Q: What does GW (G0W0 from HSE06) give for Li2 Na1 S4 Ta1 [P4̄2m] (+3% (001) biaxial strain)?
A: The calculated band gap is 6.01 eV.

Task: estimate the HISS result for Nb1 S8 Sn3 [P3̄m1].
Answer: calculated band gap 0.00 eV

Task: estimate the r²SCAN result for As1 B1 Ga1 N1 [Pmc2₁] (remark: doubtful: the gap is so narrow that the bands may be crossed or inverted).
Answer: calculated band gap 0.09 eV

Task: estimate the HSE06 result for Al1 Ir1 Rh1 Sc1 [I4̄m2].
Answer: calculated band gap 0.00 eV

Q: What does HISS give for Mo2 Se6 Ti1 [C2/m] (in the unit cell of Zr₂TiSe₆)?
A: The calculated band gap is 0.00 eV.

Task: estimate the HSE06 result for Ag1 Hg1 Li1 Se4 Si1 [I4̄].
Answer: calculated band gap 1.55 eV

Q: What does r2SCAN0 give for Pb3 Se5 Te1 Zn3 [P3m1] (in the unit cell of Zn₃Hg₃Se₅Te)?
A: The calculated band gap is 1.62 eV.

Task: estimate the LDA result for Ge2 S6 Sn1 [Fdd2].
Answer: calculated band gap 2.14 eV

Task: estimate the GGA-PBEsol result for Cs2NaLuBr6 [Fm-3m] (on the lattice of Cs2NaLuCl6).
Answer: calculated band gap 4.26 eV

Task: estimate the HSE03 result for In3Al2N4Sb [R3m].
Answer: calculated band gap 0.00 eV

Q: What does HSE06 give for Ba1 Cs1 H6 Ir1 [F4̄3m]?
A: The calculated band gap is 4.13 eV.

Task: estimate the HSE12 result for As2 Ba1 Cu1 [Cmcm] (under biaxial strain of -1.5% in the (001) plane, other dimensions fixed).
Answer: calculated band gap 0.00 eV

In the lab, BaMoO4 (I41/a) shows an optical gap of 4.3 eV (scheelite, powder, solid-state synthesis at 900 C, crystallite size 154 nm, UV-Vis absorption).
Task: estimate the DD-r2SCANH result for scheelite-type BaMoO₄ [I4₁/a].
Answer: calculated band gap 7.04 eV

Task: estimate the HSE12 result for InAlS2 [Pnma] (on the lattice of InAlSe2).
Answer: calculated band gap 1.97 eV

Task: estimate the evGW0@r2SCAN result for F2 O1 [I4₁/amd].
Answer: calculated band gap 10.42 eV

Task: estimate the SG4 result for Ag1 Ga2 Li1 Te4 [I4̄].
Answer: calculated band gap 1.02 eV

Q: What does LDA give for K2 Pt1 S2 [Cmc2₁]?
A: The calculated band gap is 1.12 eV.

Task: estimate the HSE06 result for As4 Ca3 Cd2 Cu2 [P3̄m1] (-1.5% (112̄0) biaxial strain).
Answer: calculated band gap 0.85 eV

Q: What does HSE12 give for In2Al2N3As [Cmm2] (at 3 GPa)?
A: The calculated band gap is 0.18 eV.

Task: estimate the HSE06 result for Au2 Ge1 Mn1 S4 [I4̄] (in the unit cell of Ag₂MnGeS₄).
Answer: calculated band gap 1.21 eV

Q: What does HSE06 give for Ag1 O2 Sr1 [C2/m] (+2.4% strain along [001], no Poisson relaxation)?
A: The calculated band gap is 1.55 eV.

Q: What does HSE06 give for Be1 Mg2 Te5 Zn2 [R3m]?
A: The calculated band gap is 2.66 eV.

Task: estimate the HSE06 result for ordered Cd₀.₄Hg₀.₄Zn₀.₂S [R3m] (-0.75% (0001) biaxial strain).
Answer: calculated band gap 1.16 eV

Task: estimate the vdW-DF-C09 result for Cu1 Hg1 Na1 Se4 Sn1 [I4̄].
Answer: calculated band gap 0.00 eV

Task: estimate the HSE06 result for OsGa3 [P42/mnm] (at 6 GPa).
Answer: calculated band gap 1.09 eV

Task: estimate the r²SCAN result for Ca1 Ir1 P1 [P6̄m2].
Answer: calculated band gap 0.00 eV

Task: estimate the rev-vdW-DF2 result for Ge1 Hf1 N4 Sn2 [Cm] (uniaxial strain ε = +1% along [010]).
Answer: calculated band gap 1.28 eV

Task: estimate the r²SCAN result for Ge1 V1 [Cm] (pressurized to 3 GPa).
Answer: calculated band gap 0.00 eV

In the lab, AgIn0.5Ga0.5Te2 (alloy, I-42d) shows a band gap of 1.16 eV (film, 295 K, optical absorption edge).
Q: What does evGW@r2SCAN give for ordered AgIn₀.₅Ga₀.₅Te₂ [I4̄] (pressurized to 8 GPa)?
A: The calculated band gap is 1.65 eV.

Task: estimate the HSE06 result for Au1 Sr4 [P2/m].
Answer: calculated band gap 0.00 eV

Task: estimate the optB86b-vdW result for Ag1 Cu3 Mg1 Sn1 [R3m].
Answer: calculated band gap 0.00 eV

Task: estimate the LDA result for Al1 B1 P2 [Pmn2₁] (uniaxial strain ε = +0.75% along [100]).
Answer: calculated band gap 0.58 eV